DFT results

anhydrous sodium sulfate-V, (001) in-plane biaxial strain of +3%, no out-of-plane cell relaxation; r²SCAN; energy relative to the unstrained cell 6.008 meV/atom; mean in-plane stress, positive in tension 2.725 GPa
MnFe2Co3 in #123; PET-OMat-S (machine-learned potential); lowest optical phonon at the zone centre (negative if imaginary) 104.3 cm⁻¹
GeSnO3 in #38, at 7.5 gigapascals; GGA-PBE; lattice constant a 3.934 Å; lattice constant b 5.752 Å; lattice constant c 5.735 Å; density 6.126 g/cm³; mean distance to the nearest neighbour 1.964 Å; shortest distance from Sn to its first shell of neighbours 1.983 Å
HfTi2O6 in #164; GGA-PBEsol; volume 9.6 Å³/atom
ordered Sn0.625Si0.375 in #156, under biaxial strain of +1.5% in the (0001) plane; GFN1-xTB (tight binding); volume 29.7 Å³/atom
C14 Laves phase TiFe2 in P63/mmc; GGA-PBEsol; density of states within about 0.4 eV of the Fermi level 1.303 states/eV per atom; spin polarisation near the Fermi level -9.97 %; largest spin moment on one atom 0.872 μB; vs observed: ordered moment 1.4 μB (for Fe, the largest, on the 6h site, at 4 K)
PbLaScO4 in #107; GGA-PBE; mean electron mass 0.49 m_e
ε-indium(II) selenide; PBEsol+D3(BJ); bulk modulus 40 GPa; vs observed: InSe (3-layer polytype, R3m): bulk modulus 24 GPa (single crystal, single-crystal X-ray diffraction under pressure)
indium(III) phosphide, under uniaxial strain of -2.25% in the [110] direction, other dimensions fixed; GGA-PBEsol; energy relative to the unstrained cell 4.900 meV/atom; uniaxial stress, positive in tension -2.761 GPa
CaPbF4 in #166; PET-MAD-S 1.6 (machine-learned potential); energy of formation -3.41 eV/atom
HfTa2Nb2C5 in R-3m, -4.5% biaxial strain in the (0001) plane; WC; density of states within about 0.2 eV of the Fermi level 0.308 states/eV per atom
HgMnSSe in #8, (001) in-plane biaxial strain of +4.5%, no out-of-plane cell relaxation; GGA-PBEsol; net moment 0.00 μB/atom
La4PdCoO8 in #12; GGA-PBE (remark: doubtful); largest spin moment on one atom 1.920 μB
rock-salt CrN in Fm-3m; GGA-PBEsol (remark: not the ground state); density of states within about 0.2 eV of the Fermi level 1.198 states/eV per atom; mean Fermi velocity 2.441 10⁵ m/s; spin polarisation near the Fermi level 58.99 %; largest spin moment on one atom 1.931 μB; vs observed: ordered moment 2.4 μB (for Cr, in the orthorhombic phase below the Néel point, by neutron diffraction)
Sn2HfTiO6 in #123; GGA-PBEsol; volume 12.9 Å³/atom
Th2Al in I4/mcm; rev-vdW-DF2; density of states within about 0.2 eV of the Fermi level 1.022 states/eV per atom
In3SbS2Se4 in Cm, +1.5% uniaxial strain along [100]; PBE+D3(BJ); volume 25.3 Å³/atom
Ga2AlPAs2 in I-4m2; GGA-PBEsol; theoretical smallest direct gap 1.272 eV
AlBiO4 in #82; GGA-PBEsol; energy relative to the P3221 structure 21.16 meV/atom
2H-tungsten(IV) selenide; GW (G0W0@LDA) (remark: doubtful); theoretical smallest direct gap 3.057 eV; vs observed: smallest direct gap 1.69 eV (0 K, reflectance of the A exciton)
zinc-blende cadmium(II) oxide, under biaxial strain of +0.75% in the (001) plane; GGA-PBEsol; energy relative to the unstrained cell 0.130 meV/atom; mean in-plane stress, positive in tension 0.229 GPa
CuGaAsCl in #160; r2SCAN+D3(BJ) (remark: doubtful); density of states within about 0.2 eV of the Fermi level 0.414 states/eV per atom
Fe in I4/mmm, -3.6% biaxial strain in the (110) plane; GGA-PBE; strain normal to the (110) plane 3.699 %
chalcopyrite lithium indium ditelluride; GGA-PBEsol; elastic constant C33 41.12 GPa; elastic constant C44 15.30 GPa; Poisson's ratio (Hill average) 0.327; longitudinal speed of sound in a polycrystal 2.912 km/s; transverse speed of sound in a polycrystal 1.477 km/s; elastic Debye temperature 154.2 K